crystal & space group & case & experiment & functional & result \\
\hline
B20 NiSi & P2$_1$3, no. 198 & +1.2% [001] uniaxial strain & unstrained NiSi (Pnma): density = 5.927 g/cm³ (X-ray) & r²SCAN & density 6.465 g/cm^3; mean nearest-neighbour (NN) spacing 2.336 Å; distance from nickel to the closest atom in its first coordination shell 2.336 Å; largest Ni–ligand distance in the first coordination shell 2.431 Å; strain averaged over the two transverse directions -0.512 % \\
BaB$_2$HfO$_6$ & R$\bar{3}$, no. 148 & uniaxially strained by +2% along [11$\bar{2}$0], zero transverse strain & - & r²SCAN & softest optical mode frequency at q = 0 (negative if unstable) 76.10 1/cm \\
2H-SnS2 & P-3m1 & +0.75% shear strain between [1-100] and [0001] & SnS2 (P-3m1): thermal conductivity = 3.45 W/(m K) (nanostructure, 16 nm, in the basal plane, 295 K, microfabricated thermoelectric measurement platform) & r2SCAN+D3(BJ) & softest optical mode frequency at q = 0 (negative if unstable) 208.3 1/cm; directionally averaged lattice thermal conductivity κ$_L$ at 300 K 11.57 W/m-K; lattice thermal conductivity perpendicular to the c axis at 300 K 16.27 W/m-K; isotopically pure lattice thermal conductivity κ$_{pure}$ at 300 K, averaged over x, y and z 11.82 W/m-K \\
cassiterite (SnO$_2$) & - & - & band gap = 3.54 eV & r2SCAN0 & calculated energy gap 4.38 eV \\